Computed values

Task: estimate the PET-MAD-S 1.6+D3(BJ) (machine-learned potential) result for rock-salt BaSe (Fm-3m).
Answer: volume 36.0 Å3/atom
Experiment gives BaSe (Fm-3m) a volume of 35.94 Å³/atom (diffraction).

Task: estimate the PET-OMat-S (machine-learned potential) result for rutile CrO2 (P42/mnm).
Answer: volume 10.0 Å3/atom
In experiments on it, the volume is 9.50 Å³/atom (diffraction).

Task: estimate the PBE result for ordered CsCdCl1.5Br1.5 (P-6m2) (+3% equibiaxial strain in (10-10)).
Answer: volume 36.6 Å3/atom

Task: estimate the PBE result for Si4Ti2VZr (Pmmm).
Answer: volume 15.2 Å3/atom